First-principles data

As measured, Mn(CO3)2 (C2/c) has a volume of 14.68 Å³/atom (diffraction). r2SCAN+U+rVV10 predicts that rhombohedral manganese(IV) carbonate in R-3 has a volume of 10.0 Å³ per atom.

DFT (r2SCAN) predicts that the (101) surface of tetragonal Er5Au2Sb in I4/mcm (half a plane of Er termination above Er and Au) has a tensile surface stress averaged over directions of 0.4 N/m.

DFT (r2SCAN) gives the (100) surface of Ti4CrSi3 in I4/mcm (ending in Ti over Si) an outer atoms move out from slab middle (Ti) of -0.06 Å.

hybrid DFT (HSE06) gives a silver dopant on a zinc site (AgZn) in zinc-blende ZnS a net spin moment (charge +1) of 2 μB, a net spin moment (charge 0) of 1 μB and a net spin moment (charge -1) of 0 μB.